Calculated properties

## InLiCs2Cl6 (P4/mmm)
MACE-MPA-0 (machine-learned potential) results
remark: doubtful: it relaxed to a cell whose proportions differ from the given one's by over 8%; without LO-TO splitting
top zone-centre optical mode: 301 cm^-1
experiment: InLiCs2Cl6 (R-3m): highest zone-centre phonon 321 cm⁻¹ (powder, Raman)

## Al2Ga3BN6 (Cm)
rSCAN results
remark: doubtful: it includes the strain energy of another functional's geometry
formation enthalpy: -0.88 eV atom⁻¹

## SnSi7C8 (P3m1), +3% uniaxial strain along [11-20], other dimensions held
HSE06@PBE results
calculated minimum direct band gap: 3.284 eV

## MnTe (P63/mmc), -2% uniaxial strain along [11-20]
DFT-LDA results
remark: not the ground state
magnetization M: 1.68 μB per atom

## anatase TiO2 (I41/amd), -2% biaxial strain in the (001) plane
PBEsol+D3(BJ) results
strain energy: 8.065 meV/atom
average in-plane stress (tensile positive): -5.631 GPa

## ZnCdSeTe (P3m1), -0.8% uniaxial strain along [11-20]
SevenNet-0 (machine-learned potential) results
wavenumber of the lowest-lying optical phonon at the Brillouin zone centre (negative if imaginary): 39.76 cm^-1

## CrO2 (Pnma), spins alternating (010) planes
r2SCAN meta-GGA results
remark: doubtful: it includes the strain energy of another functional's geometry
energy difference ΔE relative to the ferromagnetically initialised solution: 285.0 meV per Cr atom

## MgZn4S4Se (R3m)
MACE-MPA-0 (machine-learned potential) results
GH: 27.37 GPa
Young's modulus (Voigt–Reuss–Hill average): 71.80 GPa
elastic modulus C11: 103.2 GPa
elastic modulus C12: 49.63 GPa
elastic modulus C13: 37.06 GPa
elastic modulus C33: 118.7 GPa

## BiGe2SbS5, sheet
SCAN results
remark: doubtful
ionization energy: 5.73 eV

## Mo2SSe3 (P-3m1), P-3m1 order with 20% unlike pairs
DFT (PBE) results
remark: doubtful: it includes the strain energy of another functional's geometry
formation enthalpy: -0.71 eV atom⁻¹

## SnIn5AgCu (P4mm)
PBEsol+D3(BJ) results
remark: doubtful
electronic DOS in a window of about ±0.2 eV centered on the Fermi energy: 0.364 states/eV per atom

## Ir9NbTaTi (P4mm)
DFT (PBEsol) results
electronic DOS in a window of about ±0.4 eV centered on the Fermi energy: 0.501 states/eV per atom

## Ge2SSe (Pmn21)
rev-vdW-DF2 results
K0: 29 GPa

## Na3Sb (Fm-3m), on the lattice of Na3As
MACE-MPA-0 (machine-learned potential) results
wavenumber of the lowest-lying optical phonon at the Brillouin zone centre (negative if imaginary): 120.1 cm^-1

## GaInSeTe (P3m1)
PET-MAD-S 1.6 (machine-learned potential) results
formation enthalpy: -0.29 eV atom⁻¹

## KLiNb2O6 (R3)
WC results
remark: doubtful
mh* (harmonic average over directions): 2.182 m₀

## ZrHfN2 (P4/mmm)
DFT (PBEsol) results
electronic DOS in a window of about ±0.2 eV centered on the Fermi energy: 0.299 states/eV per atom
average electron speed at the Fermi level: 10.44 10⁵ m/s
GH: 168.6 GPa
Young's modulus (Voigt–Reuss–Hill average): 421.2 GPa
elastic modulus C11: 501.0 GPa
elastic modulus C12: 237.3 GPa

## Rh2O3 (R-3c), +2% biaxial strain in the (0001) plane
r2SCAN+D3(BJ) results
calculated energy gap: 0.80 eV
experiment: unstrained Rh2O3 (corundum, R-3c): optical gap 1.22 eV (298 K, indirect, reflectance)

## Ga2LuAlO6 (R3)
DFT (PBEsol) results
density ρ: 7.175 g/cm³
mean distance to the closest neighbouring atom: 1.932 Å
lattice parameter a: 5.081 Å
c-axis length: 13.58 Å
average Lu-site bond length (6 nearest neighbors): 2.203 Å

## ZnCaO2 (P3m1)
MACE-MPA-0 (machine-learned potential) results
mean atomic volume: 15.2 Å^3/atom

## Al5Ni (C2/m), +1.5% biaxial strain in the (001) plane
rSCAN results
electronic DOS in a window of about ±0.2 eV centered on the Fermi energy: 0.362 states/eV per atom

## ZnNi2Rb3F9 (P4/mmm)
PBE+U results
largest atomic spin magnetic moment: 1.850 μB

## rock-salt InSe (Fm-3m), at 1 GPa
DFT (PBEsol) results
mean atomic volume: 24.0 Å^3/atom

## TaBiC2 (R3m)
MACE-MPA-0+D3(BJ) (machine-learned potential) results
remark: doubtful: it relaxed to a cell whose proportions differ from the given one's by over 8%
mean atomic volume: 17.1 Å^3/atom

## Al2TiBiO6 (R3)
PET-OMat-S (machine-learned potential) results
K0: 162 GPa

## GaSr3 (Fm-3m)
DFT-LDA results
electronic DOS in a window of about ±0.2 eV centered on the Fermi energy: 0.816 states/eV per atom
average electron speed at the Fermi level: 3.290 10⁵ m/s

## PbZnSc2 (P4/mmm), +3% uniaxial strain along [100]
PET-OMat-S (machine-learned potential) results
mean atomic volume: 21.7 Å^3/atom

## Sn2SiGeO8 (Immm), -1.5% biaxial strain in the (001) plane
DFT (PBEsol) results
mh* (harmonic average over directions): 1.340 m₀
strain energy: 10.66 meV/atom
average in-plane stress (tensile positive): -10.84 GPa

## FeRuBi2O6 (R3), +3% biaxial strain in the (0001) plane, other dimensions held
DFT (PBE) results
magnetization M: 0.60 μB per atom

## Hf2ZrMoN4 (P3m1), at 5 GPa
DFT (PBE) results
electronic DOS in a window of about ±0.2 eV centered on the Fermi energy: 0.382 states/eV per atom

## normal spinel SnMg2O4
rigid-ion Morse (force field) results
mean atomic volume: 11.6 Å^3/atom

## BaSb2O6 (P-31m), -2.4% biaxial strain in the (11-20) plane
DFT (PBEsol) results
static εr: 9.6